Simulation summary

DFT-PBEsol gives barium zinc silicide (BaZn₂Si₂) (space group I4/mmm, No. 139) an out-of-plane (c-axis) ρλ product of 34.05 10⁻¹⁶ Ω m². DFT-HSE06 gives dicopper tin trisulfide (Cu₂SnS₃) (space group Cmc2₁, No. 36) a ΔHf of -0.43 eV/atom. In the lab, Cu2SnS3 (Cc) shows a formation enthalpy of -263.8 kJ/mol (powder, measured enthalpy of 2CuS + SnS reaction).